crystal; space group; experiment; method; mean atomic volume [Å^3/atom]
TeSe; P2; -; rVV10; 31.2
Au1 Ga1 Li2; F-43m; volume 14.81 Å³/atom (diffraction); SevenNet-0 (machine-learned potential); 15.3
Cu2InGaO4; P-3m1; -; MACE-MPA-0 (machine-learned potential); 12.9
Bi2 S1 Sb2 Se2 Te3; Pm; -; PBE+D3(BJ); 29.7
4H-SnS2; P63mc; -; CHGNet 0.3.0+D3(BJ) (machine-learned potential); 22.5
ordered Sc₀.₈In₀.₂N; Immm; -; SevenNet-0+D3(BJ) (machine-learned potential); 11.4
S1 Te2 Zn3; I-4m2; -; DFT (LDA); 24.2
Au1 Ir1 Ni2; Pmmm; -; MACE-MPA-0 (machine-learned potential); 13.6
Cu1 Ni1 Ti1; I4mm; -; MACE-MPA-0 (machine-learned potential); 13.1
In2AlP3; P-3m1; -; DFT-PBE; 19.6
Ba1 Bi1 Br1 O2; I4mm; -; DFT-PBEsol; 22.1
Sb1 Sc1 Se2 Te1; R3m; -; DFT (LDA); 25.7
ordered Ga₀.₄Al₀.₆P; Cm; -; MACE-MPA-0 (machine-learned potential); 20.8
hexagonal Gd2O2S; P-3m1; volume 17.12 Å³/atom (diffraction); DFT-PBE; 17.3
rhenium ditelluride (ReTe₂); Pa-3; -; DFT-PBEsol; 22.9
Al1 As5 B1 Ga3; R3m; -; DFT-PBE; 22.1